Hf6N2O (#162), at a pressure of 7.5 GPa
functional: TM
volume: 14.5 Å³/atom

beta-brass (ZnCu) (Pm-3m)
functional: WC
volume: 12.2 Å³/atom
experiment: volume 12.77 Å³/atom (diffraction)

CInTiV (#186)
functional: WC
volume: 13.8 Å³/atom

Co3Mg4PtSb4 (#215)
functional: PET-OMat-S (machine-learned potential)
volume: 19.3 Å³/atom

AlSr2Zn3 (#187)
functional: PBEsol
volume: 24.4 Å³/atom

ordered Cd0.5Hg0.5Se (#156), superlattice with 2/2 periodicity
functional: PBEsol
volume: 28.5 Å³/atom

La3OZn (#221)
functional: HSE06
volume: 25.5 Å³/atom

FeH6Mg2 (#225)
functional: LDA
volume: 6.9 Å³/atom
experiment: volume 7.38 Å³/atom (diffraction)

KNbO3 (R-3)
functional: r2SCAN
volume: 15.2 Å³/atom
experiment: KNbO3 (P4mm): volume 12.98 Å³/atom (diffraction)

NiPdSi4 (#166)
functional: r2SCAN
volume: 14.5 Å³/atom

Y2SeSCl2 (Pmm2)
functional: rVV10
volume: 27.8 Å³/atom

Ni4SbZn (#12)
functional: MACE-MPA-0 (machine-learned potential)
volume: 12.7 Å³/atom